[mBEEF] TiW3(110) slab [Fm-3m, cubic], film thickness 4.4 Å: calculated E_gap = 0.00 eV
[DFT-PBEsol] ordered Sn0.5Ge0.25Si0.25O2 [Imm2, orthorhombic], substitutional tungsten impurity at the tin site (site 2 of 2), substitution level 1/8: calculated largest eigenvalue gap in the neighborhood of the Fermi level = 1.822 eV, calculated ε(lowest unoccupied) − ε(highest occupied) = 0.000 eV
[mBJ] InSc3O6 [Cm, monoclinic]: electron effective mass = 2.03 mₑ
[DFT (LDA)] ZnTiO3 (zinc metatitanate) [P-1, triclinic], (110) face, film thickness 11.7 Å: ionization potential = 6.29 eV
[vdW-DF3-opt1] ordered Rb0.5Na0.5MgP [P4mm, tetragonal], substitutional arsenic impurity at the phosphorus site (site 2 of 2), 6.25% As-doped: calculated largest eigenvalue gap in the neighborhood of the Fermi level = 1.121 eV, calculated ε(lowest unoccupied) − ε(highest occupied) = 1.121 eV
[DFT-PBEsol] UCu2P2(11-20) slab [P-3m1, trigonal], film thickness 3.8 Å: highest spin moment of any atom = 1.849 μ_B
[SOGGA] CaCuSn(100) slab [P4/nmm, tetragonal], film thickness 8.9 Å (remark: doubtful: it includes the strain energy of another functional's geometry): surface formation energy = 0.97 J m-2
[DFT-r2SCAN] Ca6TiO8 [Fm-3m, cubic]: calculated largest eigenvalue gap in the neighborhood of the Fermi level = 3.975 eV, calculated ε(lowest unoccupied) − ε(highest occupied) = 3.975 eV
[DD-RSH-CAM] Rb2TiBr6 [Fm-3m]: calculated largest eigenvalue gap in the neighborhood of the Fermi level = 4.177 eV, calculated ε(lowest unoccupied) − ε(highest occupied) = 4.177 eV
[HISS] delafossite ScCuO2(11-20) slab [R-3m, rhombohedral], film thickness 8.0 Å: calculated E_gap = 4.04 eV; vs measured: bulk ScCuO2 (3-layer polytype, R-3m): optical gap 3.88 eV (powder, UV-vis absorption spectra)
[r²SCAN+rVV10] In3GaAl3N7 [R3m, rhombohedral], neutral missing nitrogen atom (site 5 of 7), supercell size: 42 atoms: calculated largest eigenvalue gap in the neighborhood of the Fermi level = 0.934 eV, calculated ε(lowest unoccupied) − ε(highest occupied) = 0.000 eV
[HISS] AlB2-type scandium diboride, substitutional strontium impurity at the scandium site, 25% Sr-doped: N(E) within ~0.4 eV of EF = 0.197 states/eV per atom
[DFT-r2SCAN] Hf3ZrCN3 [Pm-3m, cubic], substitutional arsenic impurity at the nitrogen site, substitution level 1/12: unit-cell edge length a = 4.625 Å, mean dopant-site bond length (CN = 6) = 2.480 Å, change in average atomic volume = 4.266 %
[DFT-HSE06] GaBAsSb [Pmm2, orthorhombic], neutral gallium-on-antimony antisite defect, 32-atom cell, μi = μi(pure element) (remark: doubtful: it includes the strain energy of another functional's geometry): defect formation enthalpy ΔHf = -0.06 eV
[HSE06+D3] γ-H4NBr [P4/nmm, tetragonal]: C44 = 8.30 GPa, Poisson's ratio (Voigt–Reuss–Hill average) = 0.238
[HISS] Sr2TiPtO6 [I4/m, tetragonal], substitutional bismuth impurity at the platinum site, substitution level 1/4: calculated largest eigenvalue gap in the neighborhood of the Fermi level = 1.324 eV, calculated ε(lowest unoccupied) − ε(highest occupied) = 0.000 eV
[DFT-r2SCAN] RhB [P63/mmc], neutral Rh-on-B antisite, 32-atom cell, B-rich: defect formation enthalpy ΔHf = 5.14 eV
[DFT-PBEsol] AgSbGa2S5, substitutional ruthenium impurity at the antimony site in a sheet, substitution level 1/4: unit-cell edge length a = 3.740 Å, thickness d from the bottommost to the topmost atom = 12.62 Å, mean dopant-site bond length (CN = 6) = 2.396 Å, per-atom area change ΔA/A0 = -2.024 %
[DFT-HSE06] Ag4Zn4Al3GaTe12 [P1]: electron effective mass = 0.14 mₑ
[DFT-HSE06] Rb2TlBr3(100) slab [Immm, orthorhombic], film thickness 9.5 Å: mean NN distance = 3.242 Å, slab thickness d between the centres of the outermost atoms = 7.299 Å, shortest nearest-neighbor distance = 3.133 Å
[DFT (LDA)] TaW2N3 [P3m1, trigonal]: N(E) within ~0.4 eV of EF = 0.615 states/eV per atom
[DFT-HSE06] Mn2Hg5(100) slab [P4/mbm, tetragonal], film thickness 4.9 Å (remark: doubtful): electron spin polarization in an energy window around EF = -27.97 %
[evGW0@r²SCAN] Ba3WO6 (tribarium tungstate) [R-3, rhombohedral]: calculated E_gap = 4.79 eV
[PET-OMat-S (machine-learned potential)] CoNiGe [P-62m]: E_f = -0.17 eV atom⁻¹
[DFT (LDA)] ordered Al0.2In0.8As0.4Sb0.6 [Cm, monoclinic] (remark: doubtful: it includes the strain energy of another functional's geometry): E_f = -0.15 eV atom⁻¹
[DFT-HSE06] MgZn2SSe2(100) slab [I-4m2, tetragonal], film thickness 6.0 Å: calculated min. direct gap = 3.157 eV
[DFT-r2SCAN] ordered MoS0.5SeTe0.5 [C2/m, monoclinic] (remark: doubtful: it includes the strain energy of another functional's geometry): E_f = -0.66 eV atom⁻¹
[DFT-r2SCAN] Mg3Rh3In [R-3m, rhombohedral], substitutional cobalt impurity at the rhodium site, 16.7% Co-doped: N(E) within ~0.4 eV of EF = 0.438 states/eV per atom
[HISS] Ru5Rh(10-10) slab [R32, rhombohedral], film thickness 5.4 Å: electron work function = 4.54 eV
[TM] Sc2ZrN3, (001)-oriented slab, ~10 Å thick ({110} of the parent cubic lattice), outermost Sc replaced by Al: electron work function = 4.48 eV
[DFT-PBEsol] Ca3Cu7MgZn [R3m, rhombohedral]: N(E) within ~0.4 eV of EF = 0.486 states/eV per atom, Hill shear modulus = 25.79 GPa, E_VRH = 69.46 GPa, highest Γ-point phonon frequency of the simulation cell = 311.2 cm^-1, E_mix (ref. Ca3Cu7Zn2 and Ca3Cu7Mg2, both R-3m) = -2.255 meV atom⁻¹, Poisson's ratio (Voigt–Reuss–Hill average) = 0.346
[DFT-r2SCAN] Ta6Ru7(10-11) slab [R-3m, rhombohedral], film thickness 8.7 Å: mean NN distance = 2.562 Å, slab thickness d between the centres of the outermost atoms = 8.228 Å, shortest nearest-neighbor distance = 2.455 Å